Within LAK, Hf3S4Se2 (space group P3m1) (remark: doubtful: it includes the strain energy of another functional's geometry) is found to have a formation energy of -1.72 eV per atom. Within DFT (PBEsol), PdZn2 (space group P4/mmm) is found to have a formation energy of -0.32 eV per atom. rhombohedral BaTaN2 (space group R-3m) was studied in BEEF-vdW (remark: without LO-TO splitting), where its highest phonon wavenumber at q = 0 (without LO–TO splitting) equals 532 cm-1. Cu4As (space group I4/m) was studied in MACE-MPA-0 (machine-learned potential), where its softest optical mode frequency at q = 0 (negative if unstable) equals 106.8 cm-1. Within r2SCAN meta-GGA, tetragonal SrAg2S2 (space group I4_1/amd) (+2% uniaxial strain along [110], other dimensions held) is found to have a strain energy per atom of 1.522 meV/atom and a σ (uniaxial, tension positive) of 1.004 GPa. Within DFT (PBEsol), tetragonal CaNiAuSi2 (space group I-4m2) is found to have a softest optical mode frequency at q = 0 (negative if unstable) of 91.61 cm-1. Ta3W5 (space group Im-3m) was studied in PET-OMat-S (machine-learned potential), where its softest optical mode frequency at q = 0 (negative if unstable) equals 131.6 cm-1. cubic TaNiSi (space group F-43m) (+2% biaxial strain in the (001) plane) was studied in DFT (PBEsol), where its softest optical mode frequency at q = 0 (negative if unstable) equals 223.3 cm-1, its phonon contribution to the basal-plane electrical resistivity at 300 K equals 62.78 uOhm cm, its phonon-limited resistivity along the c axis at 300 K equals 58.24 uOhm cm, its EPC constant λ equals 1.051 and its conduction-electron mean free path at 300 K equals 1.733 nm. Within rVV10, monoclinic tin sesquiselenide (space group C2/m) is found to have a volume of 27.2 Å³/atom. Within optB88-vdW, monoclinic Ag2HgSnS2TeSe (space group Cm) is found to have a volume of 28.8 Å³/atom. Within r2SCAN+SOC, cubic Y2GaAg (space group Fm-3m) is found to have an electronic DOS in a window of about ±0.2 eV centered on the Fermi energy of 0.605 states/eV per atom and a Fermi velocity averaged over the Fermi surface of 3.292 10⁵ m/s. tetragonal LiZn2GaMg (space group I-4m2) was studied in HISS, where its computed band gap equals 0.00 eV. Within r2SCAN meta-GGA, tetragonal Cu2InGaSe4 (space group I-4) is found to have a crystal density of 5.617 g/cm^3, an average nearest-neighbour interatomic distance of 2.442 Å, a lattice constant a of 5.704 Å, a lattice parameter c of 11.41 Å, a mean interatomic distance between gallium and its 4 nearest neighbouring atoms of 2.441 Å and a mean interatomic distance between indium and its 4 nearest neighbouring atoms of 2.609 Å. Within DFT (PBEsol), tetragonal LiYSe2 (space group P4/mmm) (remark: without LO-TO splitting) is found to have a highest phonon wavenumber at q = 0 (without LO–TO splitting) of 248 cm-1. rhombohedral PbOsF6 (space group R-3) was studied in MACE-MPA-0 (machine-learned potential), where its volume equals 17.9 Å³/atom. D1a WNi4 (+2% uniaxial strain along [100]) was studied in r2SCAN+SOC, where its volume equals 11.4 Å³/atom. In the lab, unstrained WNi4 (I4/m) shows a volume of 11.67 Å³/atom (diffraction).